How well do first-principles methods describe Rb2KAlF6 (Fm-3m)?

Density: calculated: r2SCAN 3.6 g/cm³; HSE06 3.5 g/cm³; PBEsol 3.564 g/cm³ | expt.: 3.554 g/cm³ (elpasolite, single crystal, 293 K, X-ray density, single-crystal X-ray diffraction)
Lattice constant a: calculated: r2SCAN 8.65 Å; PBEsol 8.655 Å | expt.: 8.689 Å (elpasolite (ordered double perovskite), single crystal, 293 K, single-crystal X-ray diffraction)